Q: What does r2SCAN give for In2AuTi3 (P4/mmm) ((001) biaxial strain, ε = +1.5%)?
A: The lattice constant a is 3.024 Å, the unit-cell parameter c is 12.14 Å, the D_calc is 8.526 g/cc, the average nearest-neighbor distance ⟨dNN⟩ is 2.917 Å, the min. In–1NN distance is 3.001 Å and the largest In–ligand distance in the first coordination shell is 3.024 Å.

Q: What does r2SCAN+rVV10 give for Si3N (Cmmm) (at 1.5 GPa)?
A: The lattice constant a is 6.693 Å, the unit-cell edge length b is 11.55 Å, the unit-cell parameter c is 5.645 Å, the D_calc is 1.496 g/cc, the average nearest-neighbor distance ⟨dNN⟩ is 1.938 Å and the min. N–1NN distance is 1.113 Å.

Experiment gives C8H20Cu2I2N4S4 (P-1) a = 7.429, b = 8.076, c = 9.614 Å (single crystal, 296 K, single-crystal X-ray diffraction, on the paper's own axes).
Task: estimate the r2SCAN+D3(BJ) result for C8H20Cu2I2N4S4 (P-1) (at 1 GPa) (remark: doubtful: the cell may not be fully relaxed).
Answer: lattice constant a 7.203 Å, unit-cell edge length b 7.837 Å and unit-cell parameter c 9.011 Å

Task: estimate the HSE06+D3 result for Zr5SSe9 (P3m1) ((0001) biaxial strain, ε = -2%).
Answer: lattice constant a 3.688 Å, unit-cell parameter c 31.64 Å, D_calc 5.344 g/cc, average nearest-neighbor distance ⟨dNN⟩ 2.650 Å, min. Zr–1NN distance 2.548 Å and largest Zr–ligand distance in the first coordination shell 2.679 Å

As measured, unstrained BN (hexagonal (h-BN), P63/mmc) has a = 2.504, c = 6.66 Å. As measured, unstrained BN (hexagonal, P63/mmc) has a density of 2.27 g/cm³ (ceramic, sintered).
Task: estimate the r2SCAN+rVV10 result for hexagonal BN ((0001) biaxial strain, ε = -3%).
Answer: lattice constant a 2.426 Å, unit-cell parameter c 6.487 Å, D_calc 2.492 g/cc, average nearest-neighbor distance ⟨dNN⟩ 1.401 Å, min. B–1NN distance 1.401 Å and largest B–ligand distance in the first coordination shell 1.401 Å

Q: What does r2SCAN give for AgPtIr2Mo4 (Pmm2) ((001) biaxial strain, ε = +1.5%)?
A: The lattice constant a is 2.794 Å, the unit-cell edge length b is 4.542 Å, the unit-cell parameter c is 9.728 Å, the D_calc is 14.41 g/cc, the average nearest-neighbor distance ⟨dNN⟩ is 2.767 Å and the min. Mo–1NN distance is 2.737 Å.

Task: estimate the r2SCAN result for SnInCu2 (Cmmm).
Answer: lattice constant a 5.970 Å, unit-cell edge length b 7.842 Å, unit-cell parameter c 3.019 Å, D_calc 8.473 g/cc and average nearest-neighbor distance ⟨dNN⟩ 2.890 Å

Measurements on CS2 (Cmce) find a = 6.344, b = 5.524, c = 8.997 Å (single crystal, 143 K, single-crystal X-ray diffraction, on the paper's own axes). Measurements on CS2 (Cmce) at ambient pressure find a density of 1.554 g/cm³.
Task: estimate the HSE06+D3 result for CS2 (Cmce) (at 1 GPa).
Answer: lattice constant a 6.199 Å, unit-cell edge length b 5.309 Å, unit-cell parameter c 9.117 Å, D_calc 1.685 g/cc, average nearest-neighbor distance ⟨dNN⟩ 1.541 Å and min. S–1NN distance 1.541 Å

Task: estimate the r2SCAN result for WCrN2 (Pmm2) ((001) biaxial strain, ε = +0.8%).
Answer: lattice constant a 2.778 Å, unit-cell edge length b 2.810 Å, unit-cell parameter c 4.781 Å, D_calc 11.74 g/cc, average nearest-neighbor distance ⟨dNN⟩ 2.113 Å and min. W–1NN distance 2.116 Å

Q: What does r2SCAN give for Cr2Y2C3 (C2/m) ((001) biaxial strain, ε = -2%)?
A: The lattice constant a is 10.17 Å, the unit-cell edge length b is 3.311 Å, the unit-cell parameter c is 5.644 Å, the D_calc is 5.767 g/cc, the average nearest-neighbor distance ⟨dNN⟩ is 2.054 Å and the min. C–1NN distance is 1.854 Å.

Q: What does r2SCAN give for ZnNiPt3 (Cmcm) (non-spin-polarized)?
A: The lattice constant a is 3.895 Å, the unit-cell edge length b is 18.35 Å, the unit-cell parameter c is 3.901 Å, the D_calc is 16.91 g/cc and the average nearest-neighbor distance ⟨dNN⟩ is 2.622 Å.

Measurements on Bi3Se4 (R-3m) at ambient pressure find a = 4.22, c = 40.4 Å (diffraction).
Q: What does r2SCAN+D3(BJ) give for Bi3Se4 (R-3m) (at 1.5 GPa)?
A: The lattice constant a is 4.304 Å, the unit-cell parameter c is 36.57 Å, the D_calc is 8.007 g/cc, the average nearest-neighbor distance ⟨dNN⟩ is 2.891 Å, the min. Se–1NN distance is 2.842 Å and the largest Se–ligand distance in the first coordination shell is 3.132 Å.

Q: What does HSE06 give for TiHfCa2O6 (I4/m) (at 1.5 GPa)?
A: The lattice constant a is 5.470 Å, the unit-cell parameter c is 7.938 Å, the D_calc is 5.627 g/cc, the average nearest-neighbor distance ⟨dNN⟩ is 2.052 Å, the min. Ti–1NN distance is 1.935 Å and the largest Ti–ligand distance in the first coordination shell is 1.948 Å.

Task: estimate the PBEsol result for Fe3Al5 (P4/mmm).
Answer: lattice constant a 2.944 Å, unit-cell parameter c 11.38 Å, D_calc 5.092 g/cc and average nearest-neighbor distance ⟨dNN⟩ 2.446 Å

Task: estimate the r2SCAN result for V2WSiGe5 (P1) (-1.2% uniaxial strain along [010]).
Answer: lattice constant a 4.762 Å, unit-cell edge length b 4.715 Å, unit-cell parameter c 6.560 Å, D_calc 8.774 g/cc, average nearest-neighbor distance ⟨dNN⟩ 2.546 Å and min. V–1NN distance 2.538 Å

Q: What does r2SCAN give for Cu2PtPdO4 (P2/m) (-3% strain applied along the [001] axis) (remark: doubtful: two programs disagree under PBEsol)?
A: The lattice constant a is 5.264 Å and the unit-cell edge length b is 2.859 Å.